- intermetallic Y5NiGaPb in Fmmm: r2SCAN cell volume per atom 26 A^3/atom
- intermetallic Li5MgSnBi in R3m: PBE cell volume per atom 19 A^3/atom
- Eu2ON in P4/mmm: HSE06 highest magnetic moment on any atom 6.65 μ_B, volume magnetization μ_0M 2.35 T, FM stabilisation energy against the most favourable competing order 24 meV per magnetic atom
- cubic Laves phase NaPt2: r2SCAN cell volume per atom 18 A^3/atom; vs observed: volume 17.45 Å³/atom (diffraction)
- manganese bromide Mn3Br8 in C2/m: r²SCAN+rVV10 cell volume per atom 27 A^3/atom
- hafnium niobium nitride Hf2NbN3 in P-3m1: r2SCAN net spin moment 0.0 Bohr magnetons per atom
- Cs3RbAu4 in P-3m1: HSEsol calculated density 7.02 g/cm^3, formation energy ΔE_cp relative to the most competing phases 69 meV/atom
- Cu3MnFeS4 in I-42m: r2SCAN cell volume per atom 17 A^3/atom